DFT results

Q: What does DFT-PBEsol give for the niobium titanium tungsten oxide Nb2TiWO8 (Cm) (+0.75% uniaxial strain along [001])?
A: The average volume per atom is 12.5 Å^3/atom.

Task: estimate the DFT (r2SCAN) result for the copper zinc oxide CuZnO2 (P-6m2) (remark: doubtful).
Answer: average volume per atom 11.0 Å^3/atom

Q: What does DFT-PBEsol give for CoCr2O4 (Fd-3m) (remark: doubtful: a missing or small moment may come from starting with too little spin, or none)?
A: The average volume per atom is 9.2 Å^3/atom.
Experimentally, it has a volume of 10.34 Å³/atom (diffraction).

Q: What does DFT (LDA) give for B2 KI (+2.4% biaxial strain in the (110) plane)?
A: The average volume per atom is 36.4 Å^3/atom.
When unstrained KI (Fm-3m) is measured, the volume is 43.78 Å³/atom (diffraction).

Task: estimate the PET-OMAD-S (machine-learned potential) result for LiAsF6 (R-3).
Answer: average volume per atom 12.3 Å^3/atom

Task: estimate the DFT-PBEsol result for the potassium copper fluoride K2CuF4 (Fmmm) (remark: not the ground state).
Answer: average volume per atom 15.1 Å^3/atom
Experiment gives K2CuF4 (I4/mmm) a volume of 15.64 Å³/atom (diffraction).

Task: estimate the SevenNet-0 (machine-learned potential) result for MgZnHF3 (Cmcm).
Answer: average volume per atom 11.5 Å^3/atom

Q: What does SCAN give for MgBe2P2 (P-3m1)?
A: The average volume per atom is 14.2 Å^3/atom.

Q: What does DFT (r2SCAN) give for In3PAs2 (Pmm2) (-2% biaxial strain in the (001) plane)?
A: The average volume per atom is 27.0 Å^3/atom.

Q: What does DFT (r2SCAN) give for W3Ta5 intermetallic (P2/m)?
A: The average volume per atom is 17.2 Å^3/atom.

Q: What does PET-MAD-S 1.6 (machine-learned potential) give for the titanium aluminum carbide Ti2Al3C4 (P6_3/mmc) (+0.5% biaxial strain in the (11-20) plane)?
A: The average volume per atom is 10.9 Å^3/atom.

Task: estimate the DFT-PBE result for Li2SbNbS6 (R3).
Answer: average volume per atom 20.1 Å^3/atom

Q: What does DFT-PBEsol give for CdZn3S3Se (P3m1)?
A: The average volume per atom is 21.3 Å^3/atom.

Q: What does SevenNet-0 (machine-learned potential) give for K2SnCSiO7 (P21/m)?
A: The average volume per atom is 16.2 Å^3/atom.

Q: What does PET-OMat-S+D3(BJ) (machine-learned potential) give for Se (P3121) (+2% biaxial strain in the (0001) plane)?
A: The average volume per atom is 26.0 Å^3/atom.
As measured, unstrained Se (P3121) has a volume of 26.10 Å³/atom (diffraction).

Task: estimate the DFT-PBE result for CoP4 (Immm) (at 3 GPa).
Answer: average volume per atom 14.5 Å^3/atom

Q: What does vdW-DF2 give for SiC (P6_3/mmc) (at 4 GPa)?
A: The average volume per atom is 14.7 Å^3/atom.
As measured, SiC (27-layer polytype, R3m) at ambient pressure has a volume of 10.34 Å³/atom (diffraction).

Q: What does DFT-PBEsol give for ordered AlSb0.25P0.75 (P-43m)?
A: The average volume per atom is 22.5 Å^3/atom.

Task: estimate the PBE+D3(BJ) result for Hg2PI (R3m).
Answer: average volume per atom 31.8 Å^3/atom

Q: What does DFT-PBE give for ordered Hf0.5Zr0.5O2 (Pmmn) (+0.8% uniaxial strain along [001])?
A: The average volume per atom is 11.5 Å^3/atom.

Task: estimate the DFT-PBEsol result for the hafnium nickel silicide HfNi2Si2 (I4/mmm) (+2% biaxial strain in the (001) plane).
Answer: average volume per atom 13.5 Å^3/atom

Q: What does DFT (r2SCAN) give for the rubidium palladium chloride Rb2PdCl4 (P4/mmm)?
A: The average volume per atom is 32.6 Å^3/atom.

Q: What does DFT-PBE give for the nickel platinum silicide NiPt3Si4 (Pm)?
A: The average volume per atom is 14.6 Å^3/atom.

Q: What does MACE-MPA-0 (machine-learned potential) give for the hafnium molybdenum sulfide HfMoS3 (P2_1/m)?
A: The average volume per atom is 18.1 Å^3/atom.

Q: What does DFT (r2SCAN) give for Nb4CN3 (P3m1) (P3m1 order with 25% unlike pairs)?
A: The average volume per atom is 11.1 Å^3/atom.

Task: estimate the DFT-PBEsol result for the scandium gallium aluminum oxide ScGaAl2O6 (R3).
Answer: average volume per atom 9.5 Å^3/atom

Q: What does DFT-PBE give for Hf2ZrSiSe8 (Cm)?
A: The average volume per atom is 27.5 Å^3/atom.

Task: estimate the DFT-PBEsol result for the strontium silver silicide SrAg2Si2 (I4/mmm) (+1% biaxial strain in the (001) plane).
Answer: average volume per atom 19.8 Å^3/atom
Experiment gives unstrained SrAg2Si2 (I4/mmm) a volume of 20.11 Å³/atom (diffraction).

Q: What does DFT-PBE give for pyrite FeS2?
A: The average volume per atom is 13.1 Å^3/atom.
Experimentally, it has a volume of 13.25 Å³/atom (diffraction).

Task: estimate the DFT (LDA) result for MoGeSi (I4mm).
Answer: average volume per atom 13.8 Å^3/atom

Task: estimate the DFT (r2SCAN) result for cubic SrTiO3.
Answer: average volume per atom 12.0 Å^3/atom
Experiment gives SrTiO3 (Pm-3m) a volume of 11.85 Å³/atom (diffraction).

Task: estimate the PBE+D3(BJ) result for ordered HgSe0.5Te0.5 (P-4m2).
Answer: average volume per atom 32.3 Å^3/atom